According to QSGW with the vertex, scheelite-type BiAsO<sub>4</sub> has a vertex-corrected QSGW band gap of 5.44 eV and a vertex-corrected QSGW direct band gap of 5.59 eV.

At the QSGW with the vertex level, Cu<sub>2</sub>HgSnSe<sub>2</sub>S<sub>2</sub> [C2, no. 5] shows a vertex-corrected QSGW band gap of 0.66 eV and a vertex-corrected QSGW direct band gap of 0.66 eV.

At the QSGW with the vertex level, ordered Cd<sub>0.875</sub>Zn<sub>0.125</sub>Te [F-43m, no. 216] shows a vertex-corrected QSGW band gap of 1.96 eV.

According to QSGW with the vertex, Hg3ZnTe4 [I-42m] has a vertex-corrected QSGW band gap of 0.59 eV and a vertex-corrected QSGW direct band gap of 0.59 eV.

At the QSGW with the vertex level, Zn3TeS2 [Cc] shows a vertex-corrected QSGW band gap of 3.13 eV and a vertex-corrected QSGW direct band gap of 3.13 eV.

According to QSGW with the vertex, In<sub>2</sub>(CN<sub>2</sub>)<sub>3</sub> [R-3c, no. 167] has a vertex-corrected QSGW band gap of 4.89 eV and a vertex-corrected QSGW direct band gap of 4.89 eV.

According to QSGW with the vertex, Sr<sub>3</sub>Ga<sub>2</sub>O<sub>6</sub> [I4/mmm, no. 139] has a vertex-corrected QSGW band gap of 4.48 eV and a vertex-corrected QSGW direct band gap of 5.17 eV.

According to QSGW with the vertex, BeZnGe<sub>2</sub>As<sub>4</sub> [I-42m, no. 121] has a vertex-corrected QSGW band gap of 0.72 eV and a vertex-corrected QSGW direct band gap of 0.95 eV.

At the QSGW with the vertex level, In<sub>5</sub>P<sub>3</sub>Te<sub>3</sub> [Pmm2, no. 25] shows a vertex-corrected QSGW band gap of 0.56 eV and a vertex-corrected QSGW direct band gap of 0.56 eV.

According to QSGW with the vertex, zinc blende GaN has a vertex-corrected QSGW band gap of 3.74 eV and a vertex-corrected QSGW direct band gap of 3.74 eV. Experimentally, it has a band gap of 3.3 eV (cubic) and a band gap of 3.28 eV (zincblende).

According to QSGW with the vertex, NaZnAs [P4/nmm, no. 129] has a vertex-corrected QSGW band gap of 1.60 eV and a vertex-corrected QSGW direct band gap of 1.60 eV.

At the QSGW with the vertex level, KMgBi [P4/nmm, no. 129] shows a vertex-corrected QSGW band gap of 1.32 eV and a vertex-corrected QSGW direct band gap of 1.32 eV. In experiments on it, the band gap is 0.02 eV (single crystal, 5.2 K, scanning tunnelling spectroscopy).

According to QSGW with the vertex, Sn<sub>3</sub>S<sub>4</sub> [C2/m, no. 12] has a vertex-corrected QSGW band gap of 0.87 eV and a vertex-corrected QSGW direct band gap of 0.87 eV.

At the QSGW with the vertex level, InTeS [P2<sub>1</sub>/c, no. 14] shows a vertex-corrected QSGW band gap of 0.71 eV and a vertex-corrected QSGW direct band gap of 1.22 eV.

According to QSGW with the vertex, CsSbCl4 [C2/m] has a vertex-corrected QSGW band gap of 5.77 eV and a vertex-corrected QSGW direct band gap of 6.14 eV.

According to QSGW with the vertex, SrCaSi [Pnma, no. 62] has a vertex-corrected QSGW band gap of 0.95 eV and a vertex-corrected QSGW direct band gap of 0.97 eV.

According to QSGW with the vertex, LaScSe<sub>3</sub> [Pnma, no. 62] has a vertex-corrected QSGW band gap of 0.98 eV and a vertex-corrected QSGW direct band gap of 0.98 eV.

At the QSGW with the vertex level, Zn<sub>3</sub>Ta<sub>2</sub>O<sub>8</sub> [C2/c, no. 15] shows a vertex-corrected QSGW band gap of 6.78 eV and a vertex-corrected QSGW direct band gap of 6.84 eV. Experimentally, it has a band gap of 4.5 eV (powder, UV-Vis diffuse reflectance).

At the QSGW with the vertex level, ZnBeTe<sub>2</sub> [P-4m2, no. 115] shows a vertex-corrected QSGW band gap of 3.11 eV and a vertex-corrected QSGW direct band gap of 3.34 eV.

At the QSGW with the vertex level, 1T-ZrSe<sub>2</sub> shows a vertex-corrected QSGW band gap of 1.22 eV and a vertex-corrected QSGW direct band gap of 1.99 eV. In experiments on it, the band gap is 1.2 eV (1T) and the smallest direct gap is 1.61 eV.

At the QSGW with the vertex level, Pb<sub>3</sub>SiO<sub>5</sub> [P2<sub>1</sub>, no. 4] shows a vertex-corrected QSGW band gap of 4.38 eV and a vertex-corrected QSGW direct band gap of 4.46 eV.

According to QSGW with the vertex, Ag<sub>2</sub>PbSe<sub>2</sub> [P-3m1, no. 164] has a vertex-corrected QSGW band gap of 1.23 eV and a vertex-corrected QSGW direct band gap of 1.35 eV.

According to QSGW with the vertex, β-AgAlO<sub>2</sub> has a vertex-corrected QSGW band gap of 3.84 eV and a vertex-corrected QSGW direct band gap of 4.11 eV. Measurements on it find an optical gap of 2.95 eV (at an unstated temperature, on a powder).

According to QSGW with the vertex, BaHfN<sub>2</sub> [P4/nmm, no. 129] has a vertex-corrected QSGW band gap of 2.77 eV and a vertex-corrected QSGW direct band gap of 2.90 eV. Experiment gives it a band gap of 2.17 eV (polycrystal, optical absorption edge) and a smallest direct gap of 2.18 eV (298 K, diffuse reflectance).

According to QSGW with the vertex, ilmenite-type ZnSnO3 [R-3] has a vertex-corrected QSGW band gap of 4.61 eV and a vertex-corrected QSGW direct band gap of 4.70 eV. In experiments on it, the band gap is 3.7 eV (powder, optical absorption).

According to QSGW with the vertex, Ca<sub>3</sub>MgO<sub>4</sub> [Cmmm, no. 65] has a vertex-corrected QSGW band gap of 7.52 eV and a vertex-corrected QSGW direct band gap of 7.52 eV.

According to QSGW with the vertex, Na<sub>2</sub>ZnSnO<sub>4</sub> [P2/m, no. 10] has a vertex-corrected QSGW band gap of 5.01 eV and a vertex-corrected QSGW direct band gap of 5.04 eV.

At the QSGW with the vertex level, RbZn4P3 [P4/mmm] shows a vertex-corrected QSGW band gap of 1.27 eV and a vertex-corrected QSGW direct band gap of 1.27 eV.

At the QSGW with the vertex level, InGeS<sub>3</sub> [P-31m, no. 162] shows a vertex-corrected QSGW band gap of 2.29 eV and a vertex-corrected QSGW direct band gap of 2.98 eV.

At the QSGW with the vertex level, RuTeSe [P2<sub>1</sub>3, no. 198] shows a vertex-corrected QSGW band gap of 1.07 eV and a vertex-corrected QSGW direct band gap of 1.30 eV.